Simulation summary

Formula	Symmetry	Case	Method	Result	experiment
rhombohedral Al5In2P5Sb2	R3m	under uniaxial strain of +3% in the [11-20] direction	DFT-HSE06	a-axis lattice constant 4.094 Å; c 70.05 Å; ρ 3.668 g/cm3; average nearest-neighbor distance 2.462 Å; shortest center-to-vertex distance in the P coordination polyhedron 2.356 Å; maximum first-shell bond length around phosphorus 2.565 Å	-
monoclinic WCoCa2O6	P2_1/c	ferromagnetic order	DFT-r2SCAN	a-axis lattice constant 5.402 Å; b 5.581 Å; c 9.388 Å; ρ 5.983 g/cm3; average nearest-neighbor distance 2.023 Å; lattice parameter β (conventional cell) 124.8 degrees	WCoCa2O6 (P21/c): a = 5.425 Å (powder diffraction, on the paper's own axes)
Al3GaBP5	Cm	+2% uniaxial strain along [001]	DFT-HSE06	a-axis lattice constant 19.40 Å; b 3.686 Å; c 5.414 Å; ρ 2.825 g/cm3; average nearest-neighbor distance 2.217 Å; shortest center-to-vertex distance in the B coordination polyhedron 1.992 Å	-
cubic Al2Ti6C	Fm-3m	-	DFT-r2SCAN	a-axis lattice constant 8.233 Å; ρ 4.203 g/cm3; average nearest-neighbor distance 2.280 Å	-
Pb2ScBiO6	R-3	-	DFT-HSE06	a-axis lattice constant 5.852 Å; c 14.25 Å; ρ 9.007 g/cm3; average nearest-neighbor distance 2.184 Å; shortest center-to-vertex distance in the Sc coordination polyhedron 2.112 Å; maximum first-shell bond length around scandium 2.112 Å	-
Ti3MnPd4	P4/mmm	-0.8% biaxial strain in the (001) plane	DFT-r2SCAN	a-axis lattice constant 3.083 Å; c 12.39 Å; ρ 8.797 g/cm3; average nearest-neighbor distance 2.618 Å; shortest center-to-vertex distance in the Pd coordination polyhedron 2.623 Å; maximum first-shell bond length around palladium 3.311 Å	-
NiTi	P31m	-	DFT-PBEsol	a-axis lattice constant 7.162 Å; c 5.286 Å; ρ 6.782 g/cm3; average nearest-neighbor distance 2.456 Å; shortest center-to-vertex distance in the Ni coordination polyhedron 2.408 Å; maximum first-shell bond length around nickel 2.878 Å	NiTi (high-temperature phase, Pm-3m): density = 6.45 g/cm³ (Nitinol, near-equiatomic)
triclinic Tl3ZnAsSe4	P1	-	DFT-HSE06	a-axis lattice constant 5.971 Å; b 7.252 Å; c 7.319 Å; ρ 6.713 g/cm3; average nearest-neighbor distance 2.561 Å; shortest center-to-vertex distance in the Tl coordination polyhedron 2.648 Å	-
BeCdHgTe3	Cm	-	DFT-HSE06	a-axis lattice constant 14.61 Å; b 4.375 Å; c 6.322 Å; ρ 6.419 g/cm3; average nearest-neighbor distance 2.577 Å; lattice parameter β (conventional cell) 115.6 degrees	-
tetragonal MoTiN	I4_1md	under uniaxial strain of +2% in the [110] direction	DFT-r2SCAN	a-axis lattice constant 4.261 Å; c 7.992 Å; ρ 7.227 g/cm3; average nearest-neighbor distance 2.064 Å; shortest center-to-vertex distance in the Ti coordination polyhedron 2.054 Å; maximum first-shell bond length around titanium 2.131 Å	-
orthorhombic SrBa3Ge2O8	Amm2	-	DFT-HSE06	a-axis lattice constant 5.582 Å; b 5.582 Å; c 12.90 Å; ρ 6.388 g/cm3; average nearest-neighbor distance 2.129 Å; shortest center-to-vertex distance in the O coordination polyhedron 1.855 Å	-
orthorhombic InAuCuPd	Pmmm	external pressure of 3 GPa	DFT-r2SCAN	a-axis lattice constant 3.837 Å; b 3.955 Å; c 4.151 Å; ρ 12.70 g/cm3; average nearest-neighbor distance 2.755 Å; shortest center-to-vertex distance in the Pd coordination polyhedron 2.755 Å	-
trigonal GaTaZrC	P-3m1	ordered, space group P-3m1, 0% unlike pairs	DFT-r2SCAN	a-axis lattice constant 3.224 Å; c 13.79 Å; ρ 9.471 g/cm3; average nearest-neighbor distance 2.387 Å	-
orthorhombic Al10NiCo3Ti2	Amm2	under uniaxial strain of +1.6% in the [010] direction	DFT-r2SCAN	a-axis lattice constant 5.489 Å; b 5.582 Å; c 14.27 Å; ρ 4.566 g/cm3; average nearest-neighbor distance 2.476 Å; shortest center-to-vertex distance in the Al coordination polyhedron 2.384 Å	-
tetragonal Ti6C2O	P4_2/mnm	-	DFT-r2SCAN	a-axis lattice constant 4.987 Å; c 9.240 Å; ρ 4.729 g/cm3; average nearest-neighbor distance 2.092 Å	-
MoRuIrO6	P-3m1	at 6 GPa	DFT-r2SCAN	a-axis lattice constant 3.467 Å; c 16.53 Å; ρ 9.363 g/cm3; average nearest-neighbor distance 2.074 Å; shortest center-to-vertex distance in the Ru coordination polyhedron 2.053 Å; maximum first-shell bond length around ruthenium 2.115 Å	-